| Crystal | Space group | Functional | Calculated max. energy gap near EF [eV] | Calculated HOMO-LUMO gap [eV] | expt. |
|---|---|---|---|---|---|
| defect chalcopyrite CdAl2Se4 | I-4 | HSE06@PBE | 2.967 | 2.967 | optical gap = 2.95 eV (assuming a direct transition, at room temperature, by optical transmittance and reflectance, on a single crystal) |